First-principles data

TiHf2GeO8 (space group Cmmm), with the lattice vectors of Hf2SnGeO8 by HSE06 → calculated energy gap 3.22 eV
MgMo4AlC2 (space group P-6m2) by HSE06 → calculated energy gap 0.00 eV
Mg3CaAs2N6 (space group P1) by optB86b-vdW → calculated energy gap 2.62 eV
CaCdO2 (space group P4/mmm) by evGW0@r²SCAN → calculated energy gap 1.80 eV; vs observed: Cd0.5Ca0.5O (alloy, Fm-3m): optical gap 2.83 eV